DFT results

- orthorhombic SrCaTiSnO6 (Pmmm): GGA-PBEsol calculated minimum direct energy gap 3.052 eV
- monoclinic ZrSnS4 (P2/m), -2% uniaxial strain along [001]: HSE calculated minimum direct energy gap 1.420 eV
- cubic Sr2ZnMoO6, -2% biaxial strain in the (110) plane: HSE06@PBE calculated minimum direct energy gap 4.119 eV
- monoclinic ordered W0.5Mo0.5Te2 (C2/m), +1.6% uniaxial strain along [001], other dimensions held: GGA-PBE calculated minimum direct energy gap 0.977 eV
- rhombohedral BaAl2SnO6 (R32), at 6 GPa: GGA-PBE calculated minimum direct energy gap 0.314 eV
- trigonal ordered InTe0.5Se0.25S0.25 (P3m1), +0.75% biaxial strain in the (0001) plane: HSE06@PBE calculated minimum direct energy gap 0.566 eV
- SnSiGe2 (I-42d), -1% biaxial strain in the (001) plane: HSE06@PBE calculated minimum direct energy gap 1.082 eV
- orthorhombic Al3P2As (C222), +2.4% biaxial strain in the (001) plane: RPBE calculated minimum direct energy gap 1.334 eV
- scheelite-type hafnium germanate, -0.5% uniaxial strain along [100]: GGA-PBE calculated minimum direct energy gap 4.108 eV
- tetragonal ordered Ca0.5Ba0.5SnO3 (P4/mmm), on the lattice of CaPbSn2O6: GGA-PBE calculated minimum direct energy gap 1.879 eV
- orthorhombic ordered Na0.25Li0.75H (Pmmm), +1.5% biaxial strain in the (100) plane, other dimensions held: HSE06@PBE calculated minimum direct energy gap 4.498 eV
- ordered Zr0.25Hf0.75S2, 2D form: HSE calculated minimum direct energy gap 2.073 eV
- tetragonal Ca2MgMoO6 (I4/m): HSE06@PBE calculated minimum direct energy gap 4.177 eV
- tetragonal Cu2CdTiS4 (I-42m), -0.75% biaxial strain in the (110) plane: HSEsol calculated minimum direct energy gap 1.889 eV
- monoclinic ordered Mg0.25Cd0.25Zn0.5S (Pm): GLLB-SC calculated minimum direct energy gap 3.491 eV
- hexagonal K5CuSe3 (P-62m), -0.75% biaxial strain in the (0001) plane: GGA-PBEsol calculated minimum direct energy gap 0.663 eV
- rhombohedral rhodium(III) fluoride (R-3c): r²SCAN calculated minimum direct energy gap 1.282 eV
- indium monophosphide: RPBE calculated minimum direct energy gap 0.646 eV; vs expt.: band gap = 1.42 eV (zincblende, 0 K)
- tetragonal SrAl2HfO6 (P4/mmm), at 10 GPa: HSE06@PBE calculated minimum direct energy gap 4.720 eV
- monoclinic InGa2Al3N6 (Cm): HSE06@PBE calculated minimum direct energy gap 3.180 eV
- WMoS2Se2 (P3m1), at 1.5 GPa: GGA-PBE calculated minimum direct energy gap 1.226 eV; vs expt.: WMoS2Se2 (alloy, P63/mmc): optical gap = 1.74 eV (nanostructure, UV-Vis absorbance)
- indium(II) sulfide, 2D form, +4.5% uniaxial strain along a shortest lattice vector: HSE06@PBE calculated minimum direct energy gap 2.522 eV
- tetragonal Sr2ZrSnO6 (P4/mmm), at 6 GPa: GW (G0W0 from PBE) calculated minimum direct energy gap 4.684 eV
- rhombohedral Hf5SiN8 (R-3m): GGA-PBE calculated minimum direct energy gap 1.367 eV
- tetragonal SrZrO3 (I4/mcm), +2.4% biaxial strain in the (001) plane, other dimensions held: GGA-PBEsol calculated minimum direct energy gap 3.578 eV
- orthorhombic TiSi3O8 (Immm): HSE calculated minimum direct energy gap 3.618 eV
- tetragonal Ruddlesden-Popper Sr3Hf2O7 (I4/mmm): HSE calculated minimum direct energy gap 5.479 eV
- R-phase bismuth iron oxide: GGA-PBE calculated minimum direct energy gap 0.924 eV
- rhombohedral ordered Sn0.125Si0.875C (R3m), -1% uniaxial strain along [11-20]: PBEsol+D3(BJ) (remark: doubtful: the gap is so narrow that the bands may be crossed or inverted) calculated minimum direct energy gap 1.909 eV
- rhombohedral scandium orthoaluminate (R32), +2% uniaxial strain along [0001]: vdW-DF calculated minimum direct energy gap 4.578 eV
- gamma-gallium monoselenide (R3m), +1.2% biaxial strain in the (0001) plane: r²SCAN calculated minimum direct energy gap 1.160 eV; vs expt.: unstrained GaSe (R3m): band gap = 2.1 eV (Photoluminescence)
- monoclinic aluminium trichloride (C2/m), +1.5% biaxial strain in the (001) plane: LDA (VWN) calculated minimum direct energy gap 4.975 eV